Calculated properties

With DFT (PBEsol), we obtain for Ag<sub>2</sub>CaSnCl<sub>6</sub> [R3, no. 146] a minimum optical phonon frequency ω<sub>min</sub> at the Γ point (imaginary modes negative) of 43.42 1/cm, an average high-frequency dielectric constant of 4.189, a polarization-averaged long-wavelength refractive index of 2.047 and an extraordinary minus ordinary refractive index of -0.022.
With DFT (PBEsol), we obtain for CuPt<sub>3</sub>Al<sub>8</sub> [Pm-3m, no. 221] a B<sub>0</sub> of 127 GPa.
With DFT (r2SCAN), we obtain for Cd<sub>2</sub>MgHg<sub>2</sub>ZnS<sub>6</sub> [Cm, no. 8] ((001) plane strained biaxially by -2%) an E(ε) − E(0) of 4.675 meV per atom and a half-trace of the in-plane stress tensor (compression negative) of -1.574 GPa.
Calculations on ZrRuFeGe [F-43m] with DFT (PBEsol) yield a polycrystalline longitudinal sound velocity of 6.033 km s⁻¹, a v<sub>t</sub> (polycrystal) of 3.180 km s⁻¹ and a Debye temperature Θ<sub>D</sub> from the average sound velocity of 437.9 K.
With optB88-vdW, we obtain for Ti<sub>3</sub>Ru [Immm, no. 71] a density of states within about 0.2 eV of the Fermi energy of 1.142 states/eV per atom and a Fermi velocity averaged over the Fermi surface of 2.685 10⁵ m/s.
With DFT (PBEsol), we obtain for Cu2PS4 [I-42m] a formation energy from the elements of -0.29 eV/atom.
Calculations on Ti<sub>4</sub>InO<sub>2</sub>S [P-6m2, no. 187] (in the Ti<sub>4</sub>InN<sub>2</sub>S lattice) with LDA (VWN) yield a density of states within about 0.2 eV of the Fermi energy of 0.687 states/eV per atom.
With DFT (PBEsol), we obtain for Mg2InN [R-3m] a density of states within about 0.2 eV of the Fermi energy of 0.282 states/eV per atom, a Fermi velocity averaged over the Fermi surface of 5.549 10⁵ m/s, a polarization-averaged intraband plasma energy of 5.031 eV, an in-plane Drude plasma frequency of 5.963 eV, a (ρλ)_avg over directions of 17.96 10⁻¹⁶ Ω m² and a ρλ figure of merit for basal-plane transport of 13.70 10⁻¹⁶ Ω m².
With hybrid DFT (HSE06), we obtain for PdPt<sub>3</sub>Te<sub>4</sub> [C2/m, no. 12] a cell volume per atom of 21.5 Å³ per atom.
Calculations on Fe<sub>2</sub>Co<sub>3</sub>Pt [P4mm, no. 99] with PBEsol+SOC yield a density of states within about 0.2 eV of the Fermi energy of 1.099 states/eV per atom, a maximum spin magnetic moment on a single atom of 2.788 Bohr magnetons and a maximum magnitude of the site-projected orbital moment of 0.078 Bohr magnetons.
Calculations on In2ZrF6 [C2/m] with PET-MAD-S 1.6 (machine-learned potential) yield a formation energy from the elements of -3.07 eV/atom.
With PET-OMAD-S (machine-learned potential), we obtain for Pt<sub>2</sub>Ge<sub>2</sub>TeS [P2<sub>1</sub>, no. 4] (remark: without LO-TO splitting) a highest phonon wavenumber at q = 0 (without LO–TO splitting) of 294 1/cm.
Calculations on RbInPH [P6<sub>3</sub>mc, no. 186] with r2SCAN+D3(BJ) yield an average high-frequency dielectric constant of 5.866 and a polarization-averaged long-wavelength refractive index of 2.422.
With SevenNet-0 (machine-learned potential), we obtain for Be2Zn2TeS3 [Cm] (remark: without LO-TO splitting) a highest phonon wavenumber at q = 0 (without LO–TO splitting) of 491 1/cm.
With hybrid DFT (HSE06), we obtain for TiTa<sub>4</sub>Mo [C2/m, no. 12] (uniaxial strain ε = +1.5% along [100]) a theoretical bandgap of 0.00 eV.
Calculations on half-Heusler ZrCoAs ((001) plane strained biaxially by -1.2%) with DFT (LDA) yield a theoretical bandgap of 1.24 eV.
With DFT (r2SCAN), we obtain for LaAg<sub>2</sub>Al<sub>2</sub> [I4/mmm, no. 139] (uniaxial strain ε = +3% along [110]) (remark: without LO-TO splitting) a highest phonon wavenumber at q = 0 (without LO–TO splitting) of 338 1/cm.
Calculations on Pd2Cl5F3 [Cm] (-1.2% biaxial strain in the (001) plane) with DFT (r2SCAN) yield a cell volume per atom of 19.1 Å³ per atom.
With r2SCAN+D3(BJ), we obtain for CsRbNa<sub>2</sub>Zr<sub>2</sub>O<sub>6</sub> [Amm2, no. 38] a conduction-band effective mass of 0.56 m_0.
Calculations on YAu<sub>4</sub>CuGa<sub>2</sub> [P4/mmm, no. 123] with DFT (r2SCAN) yield a cell volume per atom of 17.8 Å³ per atom.
With hybrid DFT (HSE06), we obtain for Ag2B2TeS2Se [C2] (remark: doubtful: the cell and its end members may not have kept one structure) a mixing enthalpy with respect to C2 Ag<sub>2</sub>B<sub>2</sub>S<sub>3</sub>Se and C2 Ag<sub>2</sub>B<sub>2</sub>Te<sub>3</sub>Se of 3.328 meV per atom.
Calculations on shandite-type Ni<sub>3</sub>In<sub>2</sub>Se<sub>2</sub> with DFT (r2SCAN) yield an a-axis lattice constant of 5.417 angstrom, a cell length c of 14.16 angstrom, a ρ of 7.800 g/cm3, an average nearest-neighbor distance ⟨d<sub>NN</sub>⟩ of 2.411 angstrom, a smallest first-neighbour distance of selenium of 2.267 angstrom and a longest Se–neighbour distance in the first coordination sphere of 2.267 angstrom. Experiment gives it a = 5.42, c = 14.214 Å (powder XRD).
Calculations on CoPtF<sub>6</sub> [R-3, no. 148] ((10-10) plane strained biaxially by +0.8%) with DFT (PBEsol) yield a net magnetization of 0.38 μB/atom.
Calculations on Sc<sub>2</sub>InGaN<sub>4</sub> [P3m1, no. 156] (uniaxial strain ε = +0.8% along [0001]) with evGW0@r2SCAN yield a theoretical bandgap of 2.51 eV.
Calculations on K<sub>2</sub>HfH<sub>6</sub> [P-62m, no. 189] ((0001) plane strained biaxially by +1.5%) with hybrid DFT (HSE06) yield a theoretical lowest direct band-gap energy E<sub>dir</sub> of 5.237 eV.
Calculations on Na<sub>2</sub>BaSrAs<sub>2</sub> [P-4m2, no. 115] with DFT (PBEsol) yield a B<sub>0</sub> of 30 GPa.
Calculations on InGaPAs [R3m] with DFT (r2SCAN) yield a minimum optical phonon frequency ω<sub>min</sub> at the Γ point (imaginary modes negative) of 43.39 1/cm.
With PET-OMat-S (machine-learned potential), we obtain for RhNiCuSn [F-43m] a cell volume per atom of 14.3 Å³ per atom.
Calculations on TiPS [P4/nmm, no. 129] with DFT (r2SCAN) yield a formation energy from the elements of -1.11 eV/atom.
Calculations on YRh<sub>2</sub>NiB [P4/mmm, no. 123] with DFT (r2SCAN) yield a cell volume per atom of 13.9 Å³ per atom.
Calculations on Rb<sub>2</sub>Ga<sub>2</sub>SiGe [P-6m2, no. 187] ((0001) plane strained biaxially by +3%) with MACE-MPA-0 (machine-learned potential) (remark: without LO-TO splitting) yield a highest phonon wavenumber at q = 0 (without LO–TO splitting) of 246 1/cm.
Calculations on TlInBi<sub>2</sub>S<sub>4</sub> [R-3m, no. 166] ((2+2) SL) with PET-OMat-S (machine-learned potential) yield a cell volume per atom of 27.2 Å³ per atom.